Calculated properties

When W₃RuN₄ (P3m1) is calculated with PET-OMat-S (machine-learned potential), the stiffness matrix element C44 is 45.56 GPa.
When ZrTi3O8 (Immm) (+2% biaxial strain in the (001) plane, other dimensions held) is calculated with r2SCAN, the average nearest-neighbor distance ⟨dNN⟩ is 1.990 Å, the d_min(Zr–first shell) is 2.082 Å and the longest Zr–X distance (X = first-shell neighbor) is 2.116 Å.
We ran MS2 on ceria (cerium dioxide) (+2% (111) biaxial strain) (remark: doubtful) and found that its directional harmonic mean hole mass ⟨1/mh*⟩⁻¹ is 1.416 m0.
When a 2D form of boron nitride is calculated with WC, the E_vac − E_CBM is 1.48 eV.
When ordered Ge₀.₇Si₀.₃ (R3m) (-1% [11-20] uniaxial strain) is calculated with PBEsol, the calculated direct band gap is 0.309 eV.
Experiment gives GaAs (F-43m) a Poisson's ratio of 0.244 (isotropic average of measured elastic constants), a microindentation hardness of 7.5 GPa, a longitudinal speed of sound of 5.15 km/s (acoustic velocity for backward Brillouin scattering) and a transverse speed of sound of 3.35 km/s (300 K). We ran r2SCAN on wurtzite gallium(III) arsenide (P6₃mc) and found that its stiffness matrix element C33 is 165.5 GPa, its stiffness matrix element C44 is 38.03 GPa, its isotropic Poisson ratio (VRH) is 0.241, its HV (empirical estimate) is 7.019 GPa, its longitudinal wave velocity of the polycrystalline aggregate is 5.093 km s⁻¹ and its transverse sound velocity vt of the polycrystalline aggregate is 2.977 km s⁻¹.
When HfWO5 (Pmc21) is calculated with r2SCAN (remark: doubtful: it includes the strain energy of another functional's geometry), the formation energy per atom is -2.80 eV atom⁻¹.
When ordered Sn₀.₅Ge₀.₅ (R-3m) is calculated with PBE (remark: doubtful), the average vF is 7.108 10⁵ m/s.
When Sn₄Ge₂SeTe₅ (P3m1) (-3% (0001) biaxial strain) is calculated with PBEsol, the strain energy is 10.75 meV per atom and the average in-plane stress (tensile positive) is -1.213 GPa.
When Ga3PAs2 (P3m1) is calculated with HSE06, the calculated bandgap is 1.19 eV.
We ran GLLB-SC on YAl₇N₈ (Cmmm) and found that its directional harmonic mean hole mass ⟨1/mh*⟩⁻¹ is 0.624 m0.
When 2H-WTe2 (P63/mmc) (+0.75% biaxial strain in the (0001) plane) is calculated with rev-vdW-DF2, the me* is 0.44 m0.
In the lab, Pt (Fm-3m) shows a shear modulus of 63.7 GPa (fcc), a Young's modulus of 169 GPa (fcc, 293 K, dynamic), a C11 of 347 GPa (fcc) and a C12 of 251 GPa (fcc). We ran PBE on Pt (Fm-3m) and found that its D(E) averaged from about 0.2 eV below to about 0.2 eV above EF is 1.884 states/eV per atom, its average vF is 4.077 10⁵ m/s, its VRH shear modulus G is 63.43 GPa, its Young's modulus E in the Hill approximation is 175.6 GPa, its stiffness matrix element C11 is 315.6 GPa and its stiffness matrix element C12 is 220.1 GPa.
When a 2D form of AgCrP₂Se₆ is calculated with WC, the E_vac − E_VBM is 5.41 eV.
We ran HSE06@PBE on AlBN₂ (Amm2) (external pressure of 3 GPa) and found that its calculated direct band gap is 4.544 eV.
We ran WC on TiV (P-6m2) and found that its D(E) averaged from about 0.2 eV below to about 0.2 eV above EF is 1.820 states/eV per atom and its average vF is 2.387 10⁵ m/s.